Computed values

According to HSE06, RbKCs₂Se₂ (P-4m2) has a ΔH_f of -1.15 eV/atom.
At the MS1 level, Hf₂CSi (Pmn2₁) shows a ΔH_f of -0.43 eV/atom.
According to r2SCAN+D3(BJ), GaScTe₃ (Cmc2₁) has a hole eff. mass (directional harmonic avg.) of 0.310 m0.
At the PBEsol level, CdK₂O₂ (I4/mmm) shows a G_VRH of 15.07 GPa, a polycrystalline Young's modulus (Hill) of 39.09 GPa, an elastic tensor component C11 of 43.83 GPa, an elastic tensor component C12 of 17.22 GPa and an elastic tensor component C13 of 22.19 GPa.
According to vdW-DF-cx, monoclinic wolframite-type CuWO4 (P2/c) (+1% biaxial strain in the (010) plane) (remark: not the ground state; doubtful: the run may have ended in a false, metastable or unconverged electronic or spin state) has an average DOS within approximately ±0.4 eV of the Fermi level of 0.430 states/eV per atom and a largest local magnetic moment (spin contribution) of 0.000 μ_B. In the lab, unstrained CuWO4 (triclinic cuproscheelite, P-1) shows an ordered moment of 0.67 μB (for Cu).
At the r2SCAN level, Cu₂Ge (Fm-3m) (remark: without LO-TO splitting) shows a top zone-centre optical mode of 225 cm⁻¹.
According to r2SCAN, ZrGe₂O₆ (P-31m) (strained +2.25% in shear between [11-20] and [0001]) has a calculated E_gap of 4.08 eV.
According to HSE06, copper aluminum disulfide (P6₃/mmc) has a calculated E_gap of 2.44 eV. As measured, CuAlS2 (chalcopyrite, I-42d) has a band gap of 3.49 eV.
According to rSCAN, PdYSi₂ (R-3m) has a calculated E_gap of 0.00 eV.
According to HISS, Hg4ZnS4Te (Imm2) has a calculated E_gap of 0.55 eV.
At the LDA level, Ta₂SnS₄Se₂ (C2/m) (remark: doubtful: it includes the strain energy of another functional's geometry) shows a ΔH_f of -0.82 eV/atom.
According to PET-OMat-S (machine-learned potential), GaAlSc₂N₄ (R3m) (remark: without LO-TO splitting) has a top zone-centre optical mode of 696 cm⁻¹.
At the PBEsol level, AlPd₂Pt (Fmmm) shows a bulk modulus of 204 GPa.
At the PET-MAD-S 1.6 (machine-learned potential) level, AgSrO₂ (C2/m) (uniaxially strained by -1.2% along [001]) shows a V/N of 15.3 Å3/atom.
According to PET-MAD-S 1.6 (machine-learned potential), Ag₂CsF₃ (Immm) has a ΔH_f of -1.72 eV/atom.
At the DD-PBE0 level, GaInBP₃ (Cm) shows a calculated E_gap of 1.02 eV.
At the rMGGAC level, ZnBaSi₂N₄ (I-4) shows a calculated minimum direct band gap of 1.302 eV.
According to PET-MAD-S 1.6 (machine-learned potential), GaInScN₃ (P3m1) has a G_VRH of 103.0 GPa, a polycrystalline Young's modulus (Hill) of 266.7 GPa, an elastic tensor component C11 of 389.0 GPa, an elastic tensor component C12 of 157.5 GPa, an elastic tensor component C13 of 106.7 GPa and an elastic tensor component C33 of 425.8 GPa.
According to HSE06, CdHg3S4 (P-43m) (on the lattice of MgHg3S4) has a calculated minimum direct band gap of 0.835 eV.
According to r2SCAN, Mg2Zn3S4Te (R3m) (-0.75% biaxial strain in the (0001) plane) has a lowest optical-branch frequency at the BZ center (negative for an imaginary mode) of 29.41 cm⁻¹.
According to HSE12, B2 GaCo (Pm-3m) has an average DOS within approximately ±0.4 eV of the Fermi level of 0.278 states/eV per atom.
At the LDA level, Al₂Se₂S (Cm) (remark: doubtful: it includes the strain energy of another functional's geometry) shows a ΔE_mix vs. P3m1 Al₂Se₃ and P3m1 Al₂S₃ of 5.552 meV per atom.
At the r2SCAN+SOC level, Al₃CuPt₂ (P4/mmm) shows an average DOS within approximately ±0.4 eV of the Fermi level of 0.271 states/eV per atom.
According to PBEsol, hexagonal cadmium telluride (uniaxially strained by +0.5% along [0001]) (remark: without LO-TO splitting) has a top zone-centre optical mode of 144 cm⁻¹. As measured, unstrained CdTe (F-43m) has a highest zone-centre phonon of 141 cm⁻¹ (Raman scattering).
According to PBEsol, Sr4CdHgAs4 (Cm) (-0.5% biaxial strain in the (001) plane) has a calculated E_gap of 0.27 eV.
According to HSE06, CdMgGe₂As₄ (I-4) has a calculated minimum direct band gap of 1.041 eV.
According to PBEsol, Cs2Li2SSe (P4mm) has a ΔH_f of -1.23 eV/atom.
At the r2SCAN level, FeCrTa₂ (Fm-3m) (+1% (001) biaxial strain) shows a crystal density of 13.50 g/cm^3, a mean nearest-neighbour distance of 2.658 angstrom, a d_min(Ta–first shell) of 2.658 angstrom, a longest center-to-vertex distance in the Ta coordination polyhedron of 2.658 angstrom and a strain component in the direction normal to (001) of -0.508 %.
At the SOGGA level, TaHfSi (P4/nmm) shows a V/N of 17.3 Å3/atom.
According to r2SCAN+D3(BJ), ZrPtSTeSe2 (Cm) has an average DOS within approximately ±0.4 eV of the Fermi level of 0.136 states/eV per atom and a ΔE_mix vs. Pm ZrPtSSe₃ and Pm ZrPtSTe₃ of 22.04 meV per atom.
At the WC level, L12 FePt3 (Pm-3m) (-0.8% biaxial strain in the (001) plane) (remark: not the ground state) shows an average DOS within approximately ±0.2 eV of the Fermi level of 1.159 states/eV per atom, a ⟨v_F⟩ of 3.024 10⁵ m/s, a spin polarisation of the electronic states near the Fermi level of -39.24 % and a largest local magnetic moment (spin contribution) of 3.146 μ_B. In experiments on unstrained FePt3 (Pm-3m), the ordered moment is 3.3 μB (for Fe).
According to r2SCAN+SOC, AgZn₂BaSi (I4mm) has a V/N of 21.7 Å3/atom.